DFT results

the learned potential PET-MAD, at its own relaxed structure and not DFT's run on Y2PtO5 (P-1, No. 2) finished: mean atomic volume of the MLFF-optimized structure = 15.42 Å^3/atom, formation energy ΔEf with structures relaxed and evaluated by a machine-learned interatomic potential = -2.495 eV per atom, ML-potential decomposition energy (negative if stable, all structures relaxed with the same potential) = 278 meV atom⁻¹
the learned potential PET-MAD, at its own relaxed structure and not DFT's run on Au2MoO4 (P42/mcm, No. 132) finished: mean atomic volume of the MLFF-optimized structure = 15.93 Å^3/atom, formation energy ΔEf with structures relaxed and evaluated by a machine-learned interatomic potential = -1.100 eV per atom, ML-potential decomposition energy (negative if stable, all structures relaxed with the same potential) = 111 meV atom⁻¹
the learned potential PET-MAD, at its own relaxed structure and not DFT's run on Ba2C3 (Immm, No. 71) finished: mean atomic volume of the MLFF-optimized structure = 23.11 Å^3/atom, formation energy ΔEf with structures relaxed and evaluated by a machine-learned interatomic potential = -0.171 eV per atom, ML-potential decomposition energy (negative if stable, all structures relaxed with the same potential) = -60 meV atom⁻¹
the learned potential PET-OMATPES, at its own relaxed structure and not DFT's run on Li2SrCr2Se5 (Cmcm) finished: mean atomic volume of the MLFF-optimized structure = 20.98 Å^3/atom, formation energy ΔEf with structures relaxed and evaluated by a machine-learned interatomic potential = -1.199 eV per atom, ML-potential decomposition energy (negative if stable, all structures relaxed with the same potential) = 221 meV atom⁻¹
the learned potential PET-MAD, at its own relaxed structure and not DFT's run on Ag2ZrGa (Pnma, No. 62) finished: mean atomic volume of the MLFF-optimized structure = 18.21 Å^3/atom, formation energy ΔEf with structures relaxed and evaluated by a machine-learned interatomic potential = -0.154 eV per atom, ML-potential decomposition energy (negative if stable, all structures relaxed with the same potential) = 216 meV atom⁻¹
the learned potential PET-OMATPES, at its own relaxed structure and not DFT's run on V4Zn5 (I4/mmm, No. 139) finished: mean atomic volume of the MLFF-optimized structure = 13.65 Å^3/atom, formation energy ΔEf with structures relaxed and evaluated by a machine-learned interatomic potential = -0.087 eV per atom, ML-potential decomposition energy (negative if stable, all structures relaxed with the same potential) = 4 meV atom⁻¹; vs experiment: volume 14.22 Å³/atom (diffraction)
the learned potential PET-MAD, at its own relaxed structure and not DFT's run on Sr2SiSe4 (P21) finished: mean atomic volume of the MLFF-optimized structure = 28.19 Å^3/atom, formation energy ΔEf with structures relaxed and evaluated by a machine-learned interatomic potential = -1.627 eV per atom, ML-potential decomposition energy (negative if stable, all structures relaxed with the same potential) = -28 meV atom⁻¹
the learned potential PET-MAD, at its own relaxed structure and not DFT's run on Ag2CaWS4 (P-1, No. 2) finished: mean atomic volume of the MLFF-optimized structure = 20.91 Å^3/atom, formation energy ΔEf with structures relaxed and evaluated by a machine-learned interatomic potential = -0.959 eV per atom, ML-potential decomposition energy (negative if stable, all structures relaxed with the same potential) = 41 meV atom⁻¹
the learned potential PET-MAD, at its own relaxed structure and not DFT's run on SrBi2 (P21/m) finished: mean atomic volume of the MLFF-optimized structure = 34.46 Å^3/atom, formation energy ΔEf with structures relaxed and evaluated by a machine-learned interatomic potential = -0.728 eV per atom, ML-potential decomposition energy (negative if stable, all structures relaxed with the same potential) = -14 meV atom⁻¹
the learned potential PET-MAD, at its own relaxed structure and not DFT's run on LaHfAsO6 (P21/m, No. 11) finished: mean atomic volume of the MLFF-optimized structure = 12.56 Å^3/atom, formation energy ΔEf with structures relaxed and evaluated by a machine-learned interatomic potential = -2.887 eV per atom, ML-potential decomposition energy (negative if stable, all structures relaxed with the same potential) = 120 meV atom⁻¹
the learned potential PET-MAD, at its own relaxed structure and not DFT's run on Nb5Si6 (P-1, No. 2) finished: mean atomic volume of the MLFF-optimized structure = 15.87 Å^3/atom, formation energy ΔEf with structures relaxed and evaluated by a machine-learned interatomic potential = -0.464 eV per atom, ML-potential decomposition energy (negative if stable, all structures relaxed with the same potential) = 164 meV atom⁻¹
the learned potential PET-MAD, at its own relaxed structure and not DFT's run on Ti3Ga7Si8 (Cmmm, No. 65) finished: mean atomic volume of the MLFF-optimized structure = 17.69 Å^3/atom, formation energy ΔEf with structures relaxed and evaluated by a machine-learned interatomic potential = -0.143 eV per atom, ML-potential decomposition energy (negative if stable, all structures relaxed with the same potential) = 132 meV atom⁻¹
the learned potential PET-MAD, at its own relaxed structure and not DFT's run on BiGa2O5 (Pc, No. 7) finished: mean atomic volume of the MLFF-optimized structure = 14.61 Å^3/atom, formation energy ΔEf with structures relaxed and evaluated by a machine-learned interatomic potential = -1.575 eV per atom, ML-potential decomposition energy (negative if stable, all structures relaxed with the same potential) = 154 meV atom⁻¹
the learned potential PET-MAD, at its own relaxed structure and not DFT's run on Mg2Au (Pnma, No. 62) finished: mean atomic volume of the MLFF-optimized structure = 18.98 Å^3/atom, formation energy ΔEf with structures relaxed and evaluated by a machine-learned interatomic potential = -0.521 eV per atom, ML-potential decomposition energy (negative if stable, all structures relaxed with the same potential) = -19 meV atom⁻¹; vs experiment: volume 19.01 Å³/atom (diffraction)
the learned potential PET-MAD, at its own relaxed structure and not DFT's run on B2Sb (C2/m, No. 12) finished: mean atomic volume of the MLFF-optimized structure = 15.67 Å^3/atom, formation energy ΔEf with structures relaxed and evaluated by a machine-learned interatomic potential = -0.007 eV per atom, ML-potential decomposition energy (negative if stable, all structures relaxed with the same potential) = 14 meV atom⁻¹
the learned potential PET-MAD, at its own relaxed structure and not DFT's run on SrSc2O4 (Amm2) finished: mean atomic volume of the MLFF-optimized structure = 13.91 Å^3/atom, formation energy ΔEf with structures relaxed and evaluated by a machine-learned interatomic potential = -3.552 eV per atom, ML-potential decomposition energy (negative if stable, all structures relaxed with the same potential) = 115 meV atom⁻¹
the learned potential PET-OMATPES, at its own relaxed structure and not DFT's run on FeGa (Fd-3m, No. 227) finished: mean atomic volume of the MLFF-optimized structure = 12.93 Å^3/atom, formation energy ΔEf with structures relaxed and evaluated by a machine-learned interatomic potential = 0.070 eV per atom, ML-potential decomposition energy (negative if stable, all structures relaxed with the same potential) = 191 meV atom⁻¹; vs experiment: FeGa (R-3m): volume 13.33 Å³/atom (diffraction)
the learned potential PET-OMATPES, at its own relaxed structure and not DFT's run on Cr2Si (I4/mcm) finished: mean atomic volume of the MLFF-optimized structure = 12.30 Å^3/atom, formation energy ΔEf with structures relaxed and evaluated by a machine-learned interatomic potential = -0.246 eV per atom, ML-potential decomposition energy (negative if stable, all structures relaxed with the same potential) = 87 meV atom⁻¹
the learned potential PET-OMATPES, at its own relaxed structure and not DFT's run on Sr2Co2N3 (Cmm2, No. 35) finished: mean atomic volume of the MLFF-optimized structure = 15.80 Å^3/atom, formation energy ΔEf with structures relaxed and evaluated by a machine-learned interatomic potential = -0.397 eV per atom, ML-potential decomposition energy (negative if stable, all structures relaxed with the same potential) = 93 meV atom⁻¹
the learned potential PET-MAD, at its own relaxed structure and not DFT's run on Rh3Si2 (P-3m1) finished: mean atomic volume of the MLFF-optimized structure = 13.78 Å^3/atom, formation energy ΔEf with structures relaxed and evaluated by a machine-learned interatomic potential = -0.851 eV per atom, ML-potential decomposition energy (negative if stable, all structures relaxed with the same potential) = -51 meV atom⁻¹
the learned potential PET-MAD, at its own relaxed structure and not DFT's run on SrTiTeO5 (P-1) finished: mean atomic volume of the MLFF-optimized structure = 14.58 Å^3/atom, formation energy ΔEf with structures relaxed and evaluated by a machine-learned interatomic potential = -2.540 eV per atom, ML-potential decomposition energy (negative if stable, all structures relaxed with the same potential) = 34 meV atom⁻¹
the learned potential PET-OMATPES, at its own relaxed structure and not DFT's run on BaCoN (Pnma, No. 62) finished: mean atomic volume of the MLFF-optimized structure = 20.58 Å^3/atom, formation energy ΔEf with structures relaxed and evaluated by a machine-learned interatomic potential = -0.569 eV per atom, ML-potential decomposition energy (negative if stable, all structures relaxed with the same potential) = -51 meV atom⁻¹
the learned potential PET-MAD, at its own relaxed structure and not DFT's run on ZnSb (F-43m, No. 216) finished: mean atomic volume of the MLFF-optimized structure = 27.48 Å^3/atom, formation energy ΔEf with structures relaxed and evaluated by a machine-learned interatomic potential = 0.057 eV per atom, ML-potential decomposition energy (negative if stable, all structures relaxed with the same potential) = 140 meV atom⁻¹; vs experiment: ZnSb (Pbca): volume 24.41 Å³/atom (diffraction), formation enthalpy -3.5 kcal/mol (298 K)
the learned potential PET-MAD, at its own relaxed structure and not DFT's run on LaBiZnO4 (P21/c, No. 14) finished: mean atomic volume of the MLFF-optimized structure = 14.72 Å^3/atom, formation energy ΔEf with structures relaxed and evaluated by a machine-learned interatomic potential = -2.224 eV per atom, ML-potential decomposition energy (negative if stable, all structures relaxed with the same potential) = 69 meV atom⁻¹
the learned potential PET-MAD, at its own relaxed structure and not DFT's run on Y3AlN4 (Cmc21, No. 36) finished: mean atomic volume of the MLFF-optimized structure = 14.22 Å^3/atom, formation energy ΔEf with structures relaxed and evaluated by a machine-learned interatomic potential = -1.694 eV per atom, ML-potential decomposition energy (negative if stable, all structures relaxed with the same potential) = 195 meV atom⁻¹
the learned potential PET-MAD, at its own relaxed structure and not DFT's run on AgLa3O5 (Fmm2, No. 42) finished: mean atomic volume of the MLFF-optimized structure = 17.52 Å^3/atom, formation energy ΔEf with structures relaxed and evaluated by a machine-learned interatomic potential = -3.046 eV per atom, ML-potential decomposition energy (negative if stable, all structures relaxed with the same potential) = 72 meV atom⁻¹
the learned potential PET-MAD, at its own relaxed structure and not DFT's run on Si4B5 (C2) finished: mean atomic volume of the MLFF-optimized structure = 12.88 Å^3/atom, formation energy ΔEf with structures relaxed and evaluated by a machine-learned interatomic potential = 0.088 eV per atom, ML-potential decomposition energy (negative if stable, all structures relaxed with the same potential) = 119 meV atom⁻¹
the learned potential PET-OMATPES, at its own relaxed structure and not DFT's run on Ni2Bi (Pmma) finished: mean atomic volume of the MLFF-optimized structure = 19.55 Å^3/atom, formation energy ΔEf with structures relaxed and evaluated by a machine-learned interatomic potential = 0.035 eV per atom, ML-potential decomposition energy (negative if stable, all structures relaxed with the same potential) = 35 meV atom⁻¹
the learned potential PET-MAD, at its own relaxed structure and not DFT's run on Pt2TaTe2 (P21/m, No. 11) finished: mean atomic volume of the MLFF-optimized structure = 25.20 Å^3/atom, formation energy ΔEf with structures relaxed and evaluated by a machine-learned interatomic potential = -0.441 eV per atom, ML-potential decomposition energy (negative if stable, all structures relaxed with the same potential) = 145 meV atom⁻¹
the learned potential PET-MAD, at its own relaxed structure and not DFT's run on SrAl3Ge2 (P-1, No. 2) finished: mean atomic volume of the MLFF-optimized structure = 22.21 Å^3/atom, formation energy ΔEf with structures relaxed and evaluated by a machine-learned interatomic potential = -0.370 eV per atom, ML-potential decomposition energy (negative if stable, all structures relaxed with the same potential) = 48 meV atom⁻¹
the learned potential PET-OMATPES, at its own relaxed structure and not DFT's run on Ca2NiSn (P63/mmc) finished: mean atomic volume of the MLFF-optimized structure = 24.88 Å^3/atom, formation energy ΔEf with structures relaxed and evaluated by a machine-learned interatomic potential = -0.316 eV per atom, ML-potential decomposition energy (negative if stable, all structures relaxed with the same potential) = 252 meV atom⁻¹
the learned potential PET-MAD, at its own relaxed structure and not DFT's run on Zn5Ta2O5 (P1, No. 1) finished: mean atomic volume of the MLFF-optimized structure = 13.93 Å^3/atom, formation energy ΔEf with structures relaxed and evaluated by a machine-learned interatomic potential = -1.691 eV per atom, ML-potential decomposition energy (negative if stable, all structures relaxed with the same potential) = 113 meV atom⁻¹